| Crystal | Space group | Case | Functional | Remark | Cell volume per atom [Å³/atom] | measured |
|---|---|---|---|---|---|---|
| orthorhombic PdPt5Ge2Si | Amm2, No. 38 | - | r2SCAN | - | 15.1 | - |
| ScBi2FeO6 | R3 | - | PET-OMat-S (machine-learned potential) | not the ground state | 13.5 | - |
| orthorhombic WCoP | Pnma, No. 62 | (001) plane strained biaxially by +2.4% | PBE | - | 12.6 | - |
| tetragonal ordered Ga0.5Al0.5P | P-4m2, No. 115 | (001) plane strained biaxially by +1% | LDA | - | 20.2 | - |
| hexagonal SbAgSn2Al2 | P-6m2, No. 187 | at 3 GPa | PBE | - | 22.0 | - |
| CdCoCl4 | C2/m | - | rev-vdW-DF2 | - | 22.5 | - |
| monoclinic TiWTaN3 | Cm, No. 8 | - | CHGNet 0.3.0 (machine-learned potential) | - | 10.4 | - |
| monoclinic ordered Ga0.75Al0.25P0.75As0.25 | Cm, No. 8 | - | MACE-MPA-0 (machine-learned potential) | - | 21.5 | - |
| hexagonal MoSnS4 | P-6m2, No. 187 | (0001) plane strained biaxially by -1.2% | r²SCAN+rVV10 | - | 19.8 | - |
| monoclinic NbTaO5 | P2/m, No. 10 | (100) plane strained biaxially by +1% | r2SCAN | - | 12.5 | - |
| tetragonal Al2Ru | I4/mmm, No. 139 | - | PET-OMat-S (machine-learned potential) | - | 14.0 | - |
| tetragonal CdNi7Ho2P3 | I-4m2, No. 119 | - | PBE | - | 14.2 | - |
| rh-In2O3 | - | (0001) plane strained biaxially by -1.5% | CHGNet 0.3.0 (machine-learned potential) | - | 13.1 | unstrained In2O3 (R-3c): volume 12.61 Å³/atom (diffraction) |
| CuPt-ordered InP0.5As0.5 | - | -0.5% [0001] uniaxial strain | GFN1-xTB (tight binding) | - | 27.2 | - |
| rhombohedral CrCoO3 | R32, No. 155 | - | PET-OMat-S (machine-learned potential) | - | 9.4 | - |
| tetragonal RuTiO4 | P-42_1m, No. 113 | - | r2SCAN | - | 10.4 | - |
| Pb7S4Se3 | R-3m | R-3m order with 29% unlike pairs | RPBE | - | 29.4 | - |
| hexagonal ReWS4 | P-6m2, No. 187 | - | rev-vdW-DF2 | - | 17.8 | - |
| rock-salt InN | Fm-3m | +0.75% biaxial strain in the (001) plane | GFN1-xTB (tight binding) | - | 14.5 | unstrained InN (P63mc): volume 15.39 Å³/atom (diffraction) |
| trigonal ZnSiN2 | P3m1, No. 156 | -0.5% [0001] uniaxial strain | WC | - | 10.4 | - |
| bcc Fe | Im-3m | -3.6% uniaxial strain along [001] | CHGNet 0.3.0 (machine-learned potential) | - | 11.5 | unstrained Fe (Im-3m): volume 11.64 Å³/atom (10 K, diffraction) |
| tetragonal SiC3 | P-4m2, No. 115 | - | LDA | - | 7.8 | - |
| cubic K | Im-3m, No. 229 | - | PET-OMat-S (machine-learned potential) | - | 72.9 | volume 71.77 Å³/atom (66 K, diffraction) |
| rock-salt TiC | Fm-3m | - | PW91 | - | 10.2 | volume 10.13 Å³/atom (diffraction) |
| delta-MoN | P6_3mc, No. 186 | -1% [0001] uniaxial strain | r2SCAN | - | 10.0 | unstrained MoN (P63mc): volume 10.01 Å³/atom (diffraction) |
| cubic TaZrCl6 | Fm-3m, No. 225 | - | PBE | - | 29.5 | - |
| MgCdZn2Te4 | Cm | - | SevenNet-0 (machine-learned potential) | - | 32.4 | - |
| monoclinic RuHfSr2O6 | C2/m, No. 12 | (001) plane strained biaxially by -1% | PBE | - | 13.0 | - |
| tetragonal Ru2SnPb3O9 | P4/mmm, No. 123 | (100) plane strained biaxially by +1% | PET-OMat-S (machine-learned potential) | - | 13.3 | - |
| monoclinic Ta2ZrC3 | C2/m, No. 12 | C2/m ordering, 50% unlike pairs | PET-MAD-S 1.6 (machine-learned potential) | - | 11.7 | - |
| tetragonal Ti2Na2Sb2O | I4/mmm, No. 139 | (001) plane strained biaxially by -1.2% | PBE | - | 20.5 | unstrained Ti2Na2Sb2O (I4/mmm): volume 20.40 Å³/atom (diffraction) |
| rhombohedral NbAlCd2S6 | R3, No. 146 | (11-20) plane strained biaxially by +1.5% | PBE | - | 22.1 | - |